Computed values

r²SCAN predicts that AgF6NaSn2 (space group R3, no. 146) has a volume of 15.5 Å³ per atom. HSE06 gives PtS3Se5Ti3 (space group P3m1, no. 156) a computed bandgap energy of 0.00 eV. HSE06 gives Ca3SSe2 (space group P-3m1, no. 164) a computed bandgap energy of 3.07 eV. LDA predicts that B2 ScCu (space group Pm-3m) has an electronic DOS in a window of about ±0.4 eV centered on the Fermi energy of 0.820 states/eV per atom. HSE06 gives TiMoPt6 (space group P4/mmm) a computed bandgap energy of 0.00 eV. HSE06 gives AgCaS3Y (space group C2/m, no. 12) a formation energy of -1.76 eV/atom. MACE-MPA-0 (machine-learned potential) predicts that Ce6Ga2NO (space group Fm-3m, no. 225) has a volume of 22.8 Å³ per atom. PBEsol gives NbSi6TiW (space group P2, no. 3) an elastic Debye temperature θ_D of 657.0 K. PBEsol predicts that CaO2Zn (space group P-4m2, no. 115) has a formation energy of -2.14 eV/atom. WC predicts that Cu2LiPtTi8 (space group C2/m, no. 12) (remark: doubtful: it includes the strain energy of another functional's geometry) has a formation energy referenced to the Cmmm phases of Ti4LiCu and Ti4PtCu of -0.079 meV/atom. r²SCAN gives Au2LaSiZn (space group I-4m2, no. 119) an electronic DOS in a window of about ±0.2 eV centered on the Fermi energy of 0.385 states/eV per atom, a direction-averaged Drude plasma frequency of 4.772 eV, an unscreened plasma energy in the basal plane of 5.123 eV, an intraband plasma frequency ω_p (E ∥ c) of 3.978 eV, a direction-averaged ρλ of 15.58 10⁻¹⁶ Ω m² and a ρλ figure of merit for basal-plane transport of 13.22 10⁻¹⁶ Ω m². PET-OMat-S (machine-learned potential) gives CaCu2GeTi (space group I-4m2, no. 119) a volume of 17.8 Å³ per atom. r²SCAN gives RbYIn2Cl6 (space group R3) a lowest Γ-point phonon frequency excluding acoustic modes (imaginary reported as negative) of 33.12 cm⁻¹, an orientationally averaged electronic relative permittivity ε_r,∞ of 3.111, a polarization-averaged long-wavelength refractive index of 1.764 and a Δn (n_e − n_o) of -0.030. rVV10 gives CaTlSeI (space group R3m) a lowest Γ-point phonon frequency excluding acoustic modes (imaginary reported as negative) of 47.64 cm⁻¹. LDA predicts that Ba2S3Sr (space group P-3m1, no. 164) has an orientationally averaged effective hole mass (harmonic average) of 0.489 mₑ. PBEsol predicts that CoTa (space group Pm-3m, no. 221) (constrained to the VCo lattice) (remark: without LO-TO splitting) has a highest Γ-point phonon frequency of 238 cm⁻¹. r²SCAN predicts that Au4Cs2KRbSe4 (space group Imm2, no. 44) (uniaxial [100] strain of +2%) has a longest Se–X distance (X = first-shell neighbor) of 2.440 Å and a mean transverse strain ε_trans of -0.092 %. r²SCAN gives LiRh6Si4 (space group P-6m2) a phonon-limited basal-plane resistivity at 300 K of 36.99 μΩ cm, a c-axis resistivity due to electron-phonon scattering at 300 K of 19.88 μΩ cm, a λ_e-ph of 0.194 and an electronic mean free path ℓ at 300 K of 10.28 nm. r2SCAN+D3(BJ) gives orthorhombic InS a volume of 23.8 Å³ per atom. Experimentally, it has a volume of 23.29 Å³/atom (diffraction). r²SCAN gives Cr8N (space group Fm-3m, no. 225) (remark: doubtful: a missing or small moment may come from starting with too little spin, or none) a formation energy of 0.39 eV/atom. PET-OMat-S (machine-learned potential) predicts that AlY (space group Cmcm, no. 63) (remark: without LO-TO splitting) has a highest Γ-point phonon frequency of 321 cm⁻¹. PET-MAD-S 1.6 (machine-learned potential) predicts that Ga2B3As3Sb2 (space group Imm2) has an elastic Debye temperature θ_D of 419.8 K. PBEsol predicts that As5Ga2In3 (space group I-4m2, no. 119) (remark: without LO-TO splitting) has a highest Γ-point phonon frequency of 251 cm⁻¹. Experimentally, In0.6Ga0.4As (alloy, F-43m) has a highest zone-centre phonon of 255 cm⁻¹ (far-infrared reflectivity). LDA predicts that K2PtTe2 (space group Cmc21, no. 36) (remark: doubtful) has an orientationally averaged effective hole mass (harmonic average) of 1.661 mₑ. HSE06 predicts that MgNbZn2 (space group P4/mmm, no. 123) has a computed bandgap energy of 0.00 eV. rVV10 predicts that S5SeSn2Zr (space group P3m1, no. 156) ((0001)-plane biaxial strain: -0.8%) has a volume of 23.8 Å³ per atom. HSE06 predicts that CaO2 (space group C2/c, no. 15) has a computed bandgap energy of 5.28 eV. PET-OMat-S (machine-learned potential) predicts that SrMoF6 (space group P312) (+1.6% biaxial strain in the (11-20) plane, other dimensions held) (remark: without LO-TO splitting) has a highest Γ-point phonon frequency of 570 cm⁻¹. PET-OMat-S (machine-learned potential) gives Al4InP5 (space group R3m, no. 160) a modulus of rigidity (Hill average) of 43.17 GPa, an E_Hill of 109.1 GPa, a stiffness matrix element C11 of 141.2 GPa, a stiffness matrix element C12 of 48.62 GPa, a stiffness matrix element C13 of 39.66 GPa and a stiffness matrix element C33 of 155.8 GPa. AM05 predicts that KYTe2 (space group P-3m1) has a volume of 35.4 Å³ per atom. PBEsol gives V5RhZn2 (space group P-4m2) (remark: doubtful) a ρ(300 K) of 110.7 μΩ cm. optB88-vdW gives Hf3S2Se3Te (space group Cm, no. 8) (remark: doubtful: it includes the strain energy of another functional's geometry) a formation energy of -1.24 eV/atom.